Task: estimate the DFT (LDA) result for In2GaSe3 in C2/m (-4.5% biaxial strain in the (001) plane, other dimensions held).
Answer: computed direct band gap 1.145 eV

Q: What does DFT-r2SCAN give for Ge₅Si₇ in P3m1, No. 156?
A: The computed direct band gap is 0.752 eV.

Task: estimate the DFT (LDA) result for barium calcium tungsten oxide (Ba₂CaWO₆) in Fm-3m, No. 225.
Answer: computed direct band gap 2.805 eV
As measured, Ba2CaWO6 (I4/m) has an optical gap of 3.6 eV (at room temperature, from the onset of optical absorption).

Task: estimate the HSE06@PBE result for GaAlPAs in R3m, No. 160.
Answer: computed direct band gap 2.011 eV

Task: estimate the HSE06@PBE result for BaCa₃O₄ in C2/m, No. 12 (under biaxial strain of -1.5% in the (010) plane).
Answer: computed direct band gap 4.772 eV

Task: estimate the GW (G0W0@LDA) result for cadmium(II) telluride (CdTe) (under biaxial strain of -3% in the (001) plane).
Answer: computed direct band gap 1.365 eV
Experiment gives unstrained CdTe (sphalerite, F-43m) a band gap of 1.5 eV (at Γ).

Q: What does GFN1-xTB (tight binding) give for wurtzite carborundum (under biaxial strain of +1.6% in the (10-10) plane)?
A: The computed direct band gap is 4.076 eV.
Experimentally, unstrained SiC (cubic, F-43m) has a smallest direct gap of 6.0 eV (300 K).

Q: What does HSE06@PBE give for antifluorite disodium telluride (under uniaxial strain of +0.8% in the [111] direction)?
A: The computed direct band gap is 2.696 eV.

Q: What does HSE06@PBE give for Ge₂BiSb₃Te₈ in Cm, No. 8 (remark: doubtful: the step to a band edge, which was taken from another method's bands, may not hold here)?
A: The computed direct band gap is 0.355 eV.

Q: What does GW (G0W0@PBE) give for GeSiN2O in Cm (-1.5% biaxial strain in the (001) plane)?
A: The computed direct band gap is 5.934 eV.

Q: What does DFT-PBE give for HfSn3S8 in R-3m (-1.5% uniaxial strain along [1-100])?
A: The computed direct band gap is 0.703 eV.

Task: estimate the PBE+D3(BJ) result for Sn5S3Se7 in Cm (+4.5% shear strain between [010] and [100]).
Answer: computed direct band gap 0.600 eV

Task: estimate the DFT-PBE result for CdZnS2 in P3m1.
Answer: computed direct band gap 1.366 eV

Q: What does revPBE give for Sr4As2O in I4/mmm?
A: The computed direct band gap is 1.451 eV.

Q: What does DFT-PBEsol give for hafnium titanate (HfTiO₄) in R-3m, No. 166?
A: The computed direct band gap is 1.816 eV.

Task: estimate the DFT (LDA) result for bismuth sesquioxide (Bi₂O₃) in Fdd2, No. 43.
Answer: computed direct band gap 1.908 eV
When Bi2O3 (β, tetragonal, P-421c) is measured, the band gap is 2.58 eV.

Task: estimate the DFT-r2SCAN result for HfGeTa₂O₈ in Pmm2, No. 25.
Answer: computed direct band gap 1.536 eV

Q: What does HSE06@PBE give for Pb₃SSe₂ in P-3m1, No. 164?
A: The computed direct band gap is 0.565 eV.

Task: estimate the DFT-PBE result for monoclinic InGaO₃ in C2/m, No. 12 ((001) biaxial strain, ε∥ = +3%, ε⊥ = 0).
Answer: computed direct band gap 1.200 eV
In experiments on unstrained InGaO3 (β-Ga2O3 type, C2/m), the band gap is 3.3 eV (approximate).

Q: What does PBE+D2 give for GaAlAs₂ in P3m1, No. 156?
A: The computed direct band gap is 0.862 eV.

Task: estimate the HSE06@PBE result for proustite silver orthothioarsenite (under uniaxial strain of -1.5% in the [0001] direction).
Answer: computed direct band gap 2.326 eV
Experimentally, unstrained Ag3AsS3 (R3c) has a smallest direct gap of 2.17 eV (optical absorption).

Task: estimate the PBE0 result for Rb₃Na₂Br₅ in I4/mmm, No. 139.
Answer: computed direct band gap 5.671 eV

Q: What does GW (G0W0@PBE) give for lithium fluoride (LiF) (under 6 GPa)?
A: The computed direct band gap is 14.29 eV.
Measurements on LiF (Fm-3m) at ambient pressure find a band gap of 13.6 eV (direct).

Q: What does DFT-PBEsol give for CdY₂S₄ thiospinel?
A: The computed direct band gap is 0.976 eV.

Q: What does DFT-HSE06 give for GeBi₂Te₄ in R-3m, No. 166 (under 3 GPa)?
A: The computed direct band gap is 0.685 eV.
As measured, GeBi2Te4 (R-3m) at ambient pressure has a band gap of 0.18 eV.

Task: estimate the HSE06@PBE result for Ga4P3As in Cm (+1.5% uniaxial strain along [010]).
Answer: computed direct band gap 1.840 eV

Task: estimate the HSE06@PBE result for Na2CO3 in C2/m (+3.6% biaxial strain in the (100) plane).
Answer: computed direct band gap 5.476 eV

Task: estimate the DFT-r2SCAN result for BiTaO4 in Cmmm.
Answer: computed direct band gap 2.165 eV
Measurements on BiTaO4 (P-1) find a band gap of 2.77 eV (powder, UV-visible diffuse reflectance).

Task: estimate the GW (G0W0@PBEsol) result for MgZn₃O₄ in Pmm2, No. 25 (under biaxial strain of +1.5% in the (001) plane).
Answer: computed direct band gap 2.344 eV
In experiments on MgZn3O4 (alloy, P63mc), the band gap is 3.83 eV (film, optical absorption).

Task: estimate the DFT-HSE06 result for CdZn2S2Se in I-4m2 (+2% uniaxial strain along [100]).
Answer: computed direct band gap 2.444 eV

Task: estimate the DFT-r2SCAN result for K₂AuSbCl₆ in Fm-3m, No. 225 (using the K₂AgSbCl₆ cell parameters).
Answer: computed direct band gap 1.669 eV

Q: What does PBE+D3 give for a sheet of Bi2S3 (+1.2% biaxial strain in its plane)?
A: The computed direct band gap is 1.446 eV.